First-principles data

Mg2CdO3 (P-3m1) by HSE06 => computed E_gap 3.70 eV
Li18Zr9AsN17 (P3m1) by HSE06 => computed E_gap 2.28 eV
Ba4Ge2Te3 (F-43m) by HSE06 => computed E_gap 0.21 eV
ScPtP (F-43m) by HSE06 => computed E_gap 0.61 eV
Tb3Cu3AlSi2 (Cmc2_1) by r²SCAN (remark: 4f levels left out) => computed E_gap 0.00 eV
Ta2Nb2PbSe (Pmma) by r²SCAN => computed E_gap 0.00 eV
HfAuGa2 (P4/mmm) by r²SCAN => computed E_gap 0.00 eV
Nb13VAlB30 (P-6m2) by r²SCAN => computed E_gap 0.00 eV
Nb4O9 (P4/m) by HSE06 => computed E_gap 1.11 eV
K4SnO (F-43m) by r²SCAN => computed E_gap 0.00 eV
Cu2WO4 (C2/c) by r2SCAN+U+rVV10 => computed E_gap 1.82 eV [measured: Cu2WO4 (P1): band gap 1.97 eV (powder, diffuse reflectance)]
LaFe8Sc15S32 (R-3m) by HSE06 => computed E_gap 1.88 eV